Calculated properties

rocksalt barium monotelluride (Fm-3m, cubic), +2% biaxial strain in the (001) plane; r2SCAN; hole effective mass (harmonic mean over directions) 0.445 m_0; strain-induced change in total energy 7.846 meV atom⁻¹; direction-averaged in-plane stress σ_ip (positive for tension) 1.397 GPa
TaHfN (P4/nmm, tetragonal); PBEsol; lowest Γ-point phonon frequency excluding acoustic modes (imaginary reported as negative) 82.33 1/cm
NaMg2 (Cmcm); PBEsol; calculated E_gap 0.00 eV
half-Heusler LiZnAs (F-43m), -3% biaxial strain in the (001) plane; PET-OMat-S+D3(BJ) (machine-learned potential); average lattice thermal conductivity at 300 K 10.28 W/(m K); 300 K lattice thermal conductivity (LTC) transverse to the c axis 9.872 W/(m K); κ_ph ∥ c at 300 K 11.11 W/(m K); mean κ_lat of the monoisotopic crystal at T = 300 K 10.57 W/(m K)
AlB2N3 (I-4m2, tetragonal), +1.6% biaxial strain in the (001) plane; MACE-MPA-0+D3(BJ) (machine-learned potential); strain-induced change in total energy 5.696 meV atom⁻¹; direction-averaged in-plane stress σ_ip (positive for tension) 7.791 GPa
wurtzite boron monophosphide, +2% uniaxial strain along [0001]; PET-OMat-S (machine-learned potential); strain-induced change in total energy 6.053 meV atom⁻¹; applied uniaxial stress (σ > 0 for tension) 8.074 GPa
ordered Mg0.5Zn0.5O (P3m1, trigonal), -2% biaxial strain in the (0001) plane; PBEsol; cell volume per atom 11.6 Å3/atom
ordered Ti0.5Hf0.5C (I4_1/amd, tetragonal), on the lattice of TiTaC2; PBEsol; e-ph resistivity at 300 K (I ∥ ab) 13.20 uOhm cm; phonon contribution to the c-axis resistivity at 300 K 11.84 uOhm cm; e-ph coupling constant 0.181; electron mean free path (EMFP) at 300 K 24.09 nm
AgAl (I4_1/amd, tetragonal); PBEsol; bulk modulus B_0 103 GPa
rocksalt barium monosulfide (Fm-3m, cubic); PBEsol; cell volume per atom 31.9 Å3/atom [lab value: volume 32.58 Å³/atom (diffraction)]
ordered Cd0.5Zn0.5Te (P3m1, trigonal), on the lattice of HgZnTe2; PBEsol; electron band mass 0.07 m_0
VAlNAs (P3m1); r2SCAN; cell volume per atom 16.3 Å3/atom
B2 RuGa (Pm-3m, cubic); PBEsol; electrical resistivity at 300 K 11.2 uOhm cm
ordered AlAs0.5Sb0.5 (P-4m2, tetragonal), -1% biaxial strain in the (001) plane; PET-OMat-S (machine-learned potential); cell volume per atom 26.5 Å3/atom
TiRuCN (P3m1); PBEsol; lowest Γ-point phonon frequency excluding acoustic modes (imaginary reported as negative) 53.24 1/cm
Hf2Ge (I4/mcm), +1.5% biaxial strain in the (001) plane; PBE+SOC; average DOS within approximately ±0.2 eV of the Fermi level 0.407 states/eV per atom
Pd2Cd3 (P-3m1), on the lattice of Pd2In3; LDA; average DOS within approximately ±0.2 eV of the Fermi level 0.377 states/eV per atom
alpha-nickel sulphide (P6_3/mmc, hexagonal); r2SCAN (remark: doubtful); average v_F 3.215 10⁵ m/s
tantalum monoarsenide (TaAs) (P-6m2, hexagonal); PBE; average DOS within approximately ±0.2 eV of the Fermi level 0.140 states/eV per atom; unscreened plasma energy averaged over polarisation directions 1.845 eV; free-carrier plasma energy in the c direction 2.293 eV; product of resistivity and electron mean free path, averaged over directions 64.53 10⁻¹⁶ Ω m²; basal-plane ρλ 79.66 10⁻¹⁶ Ω m²; bulk resistivity × MFP, c direction 46.77 10⁻¹⁶ Ω m²
Cu3Au-type PtCu3, at 1.5 GPa; PBEsol; longitudinal sound speed in the polycrystalline material 4.710 km s⁻¹; aggregate shear-wave velocity V_S 2.212 km s⁻¹; θ_D^el 321.4 K
WIrGe2 (Fm-3m); PBEsol; lowest Γ-point phonon frequency excluding acoustic modes (imaginary reported as negative) 116.4 1/cm; e-ph coupling constant 0.688; electron mean free path (EMFP) at 300 K 4.508 nm
fcc calcium metal; PBE (remark: doubtful: the average over energy may be far from the value at the Fermi level itself, and can even change the other way); average DOS within approximately ±0.4 eV of the Fermi level 1.174 states/eV per atom
B3N2P (I-4m2); PBEsol; bulk modulus B_0 274 GPa
ZrW3Al2C2 (P3m1, trigonal); PET-OMat-S (machine-learned potential); lowest Γ-point phonon frequency excluding acoustic modes (imaginary reported as negative) 58.36 1/cm